First-principles data

* TeS (P1, triclinic), Se replacing S (SeS) (site 3 of 3), 1 of 12 replaced: MS1 calculated widest gap near the Fermi level 0.870 eV, calculated gap between filled and empty levels 0.870 eV
* ZnSnSiO$_{5}$ (Amm2, orthorhombic), neutral Zn vacancy (VZn) (2-fold site), cell size N$_{atoms}$ = 48: DD-RSH-CAM (remark: doubtful) calculated widest gap near the Fermi level 1.898 eV, calculated gap between filled and empty levels 1.898 eV
* Sc2InN3 (Cmcm), Sn substituting for In, 12.5% Sn: hybrid DFT (HSE06) calculated widest gap near the Fermi level 1.729 eV, calculated gap between filled and empty levels 0.000 eV
* KPO2F2 (Pnma), Si substituting for P, 1 in 4: hybrid DFT (HSE06) calculated widest gap near the Fermi level 4.118 eV, calculated gap between filled and empty levels 2.699 eV, net spin moment of the cell 1 μB, largest spin moment on one atom 0.420 μB
* Cd$_{2}$Zn$_{5}$S$_{5}$Se$_{2}$ (R3m, rhombohedral): rev-vdW-DF2 calculated widest gap near the Fermi level 1.196 eV, calculated gap between filled and empty levels 1.196 eV
* potassium sodium magnesium phosphide KNaMg$_{2}$P$_{2}$ (P4mm, tetragonal): hybrid DFT (HSE06) calculated widest gap near the Fermi level 2.194 eV, calculated gap between filled and empty levels 2.194 eV
* GeSi5 (P63mc), neutral Si vacancy (site 4 of 5), 48-atom cell: DFT (LDA) (remark: doubtful: the cell, or its vacuum, may be too small for this result) calculated widest gap near the Fermi level 0.337 eV, calculated gap between filled and empty levels 0.337 eV
* zirconium germanate (I4$_{1}$/a, tetragonal), Cu replacing Ge (CuGe), 1 of 4 replaced: optB88-vdW calculated widest gap near the Fermi level 3.109 eV, calculated gap between filled and empty levels 0.139 eV
* mercury(II) oxide (P3$_{2}$21, trigonal), Be replacing Hg (BeHg), with 8.33% beryllium: DD-r2SCANH calculated widest gap near the Fermi level 2.529 eV, calculated gap between filled and empty levels 2.529 eV [expt.: undoped HgO (Pnma): band gap 2.2 eV (at an unstated temperature)]
* MnZnTi2O6 (R3, #146): r2SCAN+rVV10 calculated widest gap near the Fermi level 1.669 eV, calculated gap between filled and empty levels 1.669 eV
* HfSn2S3Se3, sheet: DFT-PBEsol calculated widest gap near the Fermi level 0.402 eV, calculated gap between filled and empty levels 0.402 eV
* α-lithium nitridovanadate, neutral vanadium antisite on the Li site (next to 4 Li, 4 N and 2 V), cell size N$_{atoms}$ = 48: hybrid DFT (HSE06) (remark: doubtful) calculated widest gap near the Fermi level 2.031 eV
* Be$_{2}$SSe (P$\bar{4}$m2, tetragonal): DFT (LDA) calculated widest gap near the Fermi level 2.342 eV, calculated gap between filled and empty levels 2.342 eV
* calcium molybdate (I4$_{1}$/amd, tetragonal), neutral O vacancy (VO), cell size N$_{atoms}$ = 48: hybrid DFT (HSE06) calculated widest gap near the Fermi level 3.041 eV, calculated gap between filled and empty levels 2.243 eV [expt.: undoped CaMoO4 (tetragonal scheelite, I41/a): band gap 3.79 eV (powder, UV-vis diffuse reflectance)]
* yttrium scandium indium nitride Y$_{3}$Sc$_{2}$In$_{3}$N$_{8}$ (C2/m, monoclinic), neutral In vacancy (VIn) (site 1 of 2), cell size N$_{atoms}$ = 32: DFT (r2SCAN) calculated widest gap near the Fermi level 1.661 eV, calculated gap between filled and empty levels 0.000 eV
* Sn$_{3}$GeO$_{8}$ (C222, orthorhombic): TASK calculated widest gap near the Fermi level 3.134 eV, calculated gap between filled and empty levels 3.134 eV
* double perovskite Ba$_{2}$ZnUO$_{6}$, neutral Zn antisite on the Ba site (ZnBa), cell size N$_{atoms}$ = 30: DD-r2SCANH calculated widest gap near the Fermi level 4.059 eV, calculated gap between filled and empty levels 4.059 eV
* InAl$_{5}$N$_{4}$As$_{2}$ (R3, rhombohedral), neutral As vacancy (VAs) (next to 3 Al and 1 In), cell size N$_{atoms}$ = 48: hybrid DFT (HSE06) calculated widest gap near the Fermi level 1.075 eV, calculated gap between filled and empty levels 1.075 eV, net spin moment of the cell 1 μB, largest spin moment on one atom 0.296 μB
* strontium zirconium oxide Sr$_{2}$Zr$_{3}$O$_{8}$ (C2/m, monoclinic), S replacing O (SO) (site 1 of 3), 1 of 16 replaced: hybrid DFT (HSE06) calculated widest gap near the Fermi level 4.742 eV, calculated gap between filled and empty levels 4.742 eV
* In$_{5}$NP$_{2}$As$_{2}$ (Cm, monoclinic): r2SCANh calculated widest gap near the Fermi level 0.242 eV, calculated gap between filled and empty levels 0.242 eV
* Sr2GeO4 (Ama2), Ba substituting for Sr (15-fold site), 1 in 8: DFT (r2SCAN) calculated widest gap near the Fermi level 4.023 eV, calculated gap between filled and empty levels 4.023 eV
* TiO2-II (Pbcn), P substituting for Ti, 1 in 16: hybrid DFT (HSE06) calculated widest gap near the Fermi level 3.820 eV, calculated gap between filled and empty levels 0.000 eV [expt.: TiO2 (Pbcn): optical gap 3.18 eV (nanostructure, roughly, taken as an indirect gap, at an unstated temperature, by EELS and diffuse reflectance, on a nanocrystalline powder)]
* silicon pyrophosphate (P2$_{1}$/c, monoclinic), Bi replacing Si (BiSi), 1 of 4 replaced: r2SCAN+D3(BJ) calculated widest gap near the Fermi level 3.976 eV, calculated gap between filled and empty levels 0.258 eV
* CaSnO3 (R-3), Ba substituting for Ca, 1 in 6: B1WC calculated widest gap near the Fermi level 4.333 eV, calculated gap between filled and empty levels 4.333 eV [expt.: undoped CaSnO3 (R-3): band gap 4.4 eV (powder, optical absorption)]
* magnesium aluminum oxide (I4$_{1}$/amd, tetragonal), Ag replacing Al (AgAl), 1 of 8 replaced: DFT-PBEsol (remark: doubtful: the moment doesn't fit the electron count, so bands are partly filled on this k-mesh) calculated widest gap near the Fermi level 2.483 eV, calculated gap between filled and empty levels 0.000 eV
* magnesium metavanadate (C2/m, monoclinic): hybrid DFT (HSE06) calculated widest gap near the Fermi level 4.190 eV, calculated gap between filled and empty levels 4.190 eV
* CsH$_{6}$AsC$_{2}$Se$_{2}$ (C2/c, monoclinic), Bi replacing As (BiAs), 1 of 4 replaced: HSEsol calculated widest gap near the Fermi level 2.700 eV, calculated gap between filled and empty levels 2.700 eV
* lead cadmium tin telluride Pb$_{3}$CdSnTe$_{5}$ (Cm, monoclinic), Ag replacing Pb (AgPb) (site 2 of 3), 1 of 9 replaced: hybrid DFT (HSE06) calculated widest gap near the Fermi level 0.693 eV, calculated gap between filled and empty levels 0.000 eV
* SnPtS$_{3}$Se (Cm, monoclinic): HSE06+D3(BJ) calculated widest gap near the Fermi level 1.161 eV, calculated gap between filled and empty levels 1.161 eV
* NaFeSe$_{2}$O$_{8}$ (C2/m, monoclinic), F replacing O (FO) (site 3 of 3), 1 of 24 replaced: r2SCAN+rVV10 calculated widest gap near the Fermi level 1.425 eV, calculated gap between filled and empty levels 0.022 eV
* HgGa$_{2}$S$_{2}$Se$_{2}$ (C2, monoclinic), As replacing Se (AsSe), with 25% arsenic: hybrid DFT (HSE06) calculated widest gap near the Fermi level 1.306 eV, calculated gap between filled and empty levels 0.000 eV
* Sc$_{13}$Ag$_{13}$S$_{2}$O$_{24}$ (R$\bar{3}$, rhombohedral), intermediate pair configuration: DFT-PBEsol calculated widest gap near the Fermi level 1.895 eV, calculated gap between filled and empty levels 1.895 eV